First-principles data

Experiment gives unstrained Al (Fm-3m) a resistivity of 2.65 μΩ cm (bulk metal).
Q: What does GGA-PBEsol give for Al (Fm-3m) (+1.6% biaxial strain in the (111) plane)?
A: The electron-phonon resistivity at 300 K is 3 μΩ·cm.

Task: estimate the GGA-PBEsol result for YScIn2N4 (R-3m).
Answer: Θ_D (elastic) 533.1 K

Q: What does PET-OMAD-S (machine-learned potential) give for Al2SbP (P-4m2)?
A: The polycrystalline transverse sound velocity is 3.084 km/s and the Θ_D (elastic) is 352.6 K.

Experimentally, unstrained BaAlGeH (P3m1) has a volume of 21.32 Å³/atom (300 K, diffraction).
Q: What does GGA-PBEsol give for BaAlGeH (P3m1) (uniaxially strained by +0.8% along [0001])?
A: The volume per atom is 21 Å^3/atom.

Task: estimate the GGA-PBEsol result for Ru3Ir (P-6m2).
Answer: DOS within ~0.2 eV of E_F 0.748 states/eV per atom, average Fermi velocity 6.186 10⁵ m/s, Drude ħω_p (rms average over x, y and z) 8.006 eV, ω_p (basal plane) 8.343 eV, Drude plasma energy ħω_p along the c axis 7.286 eV and directionally averaged resistivity–mean free path product 5.224 10⁻¹⁶ Ω m²

Task: estimate the PET-OMAD-S (machine-learned potential) result for Pb4Te3S (Pm-3m).
Answer: volume per atom 32 Å^3/atom

Experimentally, unstrained Mg (P63/mmc) has a resistivity of 4.46 μΩ cm (298 K, 99.80% pure).
Task: estimate the r²SCAN result for hcp magnesium metal ((0001)-plane biaxial strain: +3%, cell clamped out of plane).
Answer: electron-phonon resistivity at 300 K 5 μΩ·cm

Task: estimate the HSE06@PBE result for Cd2MgS3 (P3m1).
Answer: computed energy band gap 2.5 eV

In experiments on Ge (Fd-3m), the shear modulus is 52 GPa (300 K) and the Young's modulus is 130 GPa.
Q: What does GGA-PBEsol give for hexagonal-diamond germanium?
A: The G_H is 45.65 GPa, the Young's modulus E in the Hill approximation is 111.2 GPa, the stiffness matrix element C11 is 132.2 GPa, the stiffness matrix element C12 is 37.57 GPa, the stiffness matrix element C13 is 25.44 GPa and the stiffness matrix element C33 is 150.9 GPa.

In experiments on MgCO3 (R-3c) at ambient pressure, the highest zone-centre phonon is 1446 cm⁻¹ (single crystal, Raman).
Q: What does GGA-PBEsol give for magnesite (MgCO3) (R-3c) (at 9 GPa) (remark: without LO-TO splitting)?
A: The highest phonon wavenumber at q = 0 (without LO–TO splitting) is 1488 cm^-1.

Q: What does MACE-MPA-0 (machine-learned potential) give for rock salt lithium iodide (uniaxially strained by +2% along [001])?
A: The energy relative to the unstrained structure is 0.689 meV atom⁻¹ and the longitudinal stress in uniaxial tension (+) or compression (−) is 0.384 GPa.

Task: estimate the r²SCAN result for purple plague (AuAl2) (Fm-3m).
Answer: e-ph coupling constant 0.351 and electronic mean free path at room temperature 18.36 nm

Task: estimate the GGA-PBE result for potassium sulphide (Fm-3m) (remark: doubtful).
Answer: harmonic average of the effective mass of holes over crystal directions 3.116 m0

Q: What does GGA-PBEsol give for MoTaCN (P4/mmm)?
A: The lowest Γ-point phonon frequency excluding acoustic modes (imaginary reported as negative) is -65.32 cm^-1.

Q: What does WC give for RbO3I (R3m)?
A: The E_f is -0.9 eV per atom.

When unstrained NbC (Fm-3m) is measured, the resistivity is 19 μΩ cm. When unstrained NbC (NaCl type, Fm-3m) is measured, the electron–phonon coupling constant is 0.7 (by McMillan's formula, derived from measured Tc and Debye temperature). When unstrained NbC (cubic (A1), Fm-3m) is measured, the resistivity is 35 μΩ cm.
Q: What does r²SCAN give for NbC (P-6m2) (on the lattice of WC)?
A: The phonon resistivity ρ_ph perpendicular to c at room temperature is 46.67 μΩ·cm, the phonon-limited resistivity along the c axis at room temperature is 42.59 μΩ·cm, the e-ph coupling constant is 1.589 and the electronic mean free path at room temperature is 1.808 nm.

Q: What does r²SCAN+D4 give for Li (Fm-3m)?
A: The DOS within ~0.4 eV of E_F is 0.476 states/eV per atom.

Task: estimate the GGA-PBEsol result for LaAl (Cmcm).
Answer: computed energy band gap 0.0 eV

In experiments on unstrained AlAs (F-43m), the volume is 22.67 Å³/atom (diffraction).
Task: estimate the revPBE result for zinc blende aluminum arsenide (F-43m) (uniaxially strained by +0.8% along [001]).
Answer: volume per atom 24 Å^3/atom

When PbO2 (P42/mnm) at ambient pressure is measured, the volume is 13.88 Å³/atom (diffraction).
Q: What does LAK give for β-lead(IV) oxide (external pressure of 1.5 GPa)?
A: The volume per atom is 14 Å^3/atom.

Task: estimate the GGA-PBEsol result for rock salt barium telluride (uniaxially strained by +0.75% along [001]).
Answer: lowest Γ-point phonon frequency excluding acoustic modes (imaginary reported as negative) 89.61 cm^-1, average lattice thermal conductivity at room temperature 7.511 W/m-K, lattice contribution to the thermal conductivity normal to the c axis at room temperature 7.840 W/m-K, κ_ph ∥ c at room temperature 6.852 W/m-K and mean phonon thermal conductivity κ_ph at room temperature, excluding phonon-isotope scattering 7.714 W/m-K

Q: What does GGA-PBEsol give for KYS2 (R-3m)?
A: The lowest Γ-point phonon frequency excluding acoustic modes (imaginary reported as negative) is 106.5 cm^-1, the average lattice thermal conductivity at room temperature is 4.912 W/m-K, the lattice contribution to the thermal conductivity normal to the c axis at room temperature is 5.930 W/m-K, the κ_ph ∥ c at room temperature is 2.877 W/m-K and the mean phonon thermal conductivity κ_ph at room temperature, excluding phonon-isotope scattering is 4.951 W/m-K.

Q: What does r²SCAN give for Mo2CSi (P-6m2)?
A: The DOS within ~0.2 eV of E_F is 0.352 states/eV per atom, the average Fermi velocity is 4.432 10⁵ m/s, the G_H is 157.9 GPa, the Young's modulus E in the Hill approximation is 396.3 GPa, the stiffness matrix element C11 is 413.7 GPa and the stiffness matrix element C12 is 168.6 GPa.

Q: What does GGA-PBEsol give for HfZr2C3 (I4/mmm)?
A: The bulk modulus is 242 GPa.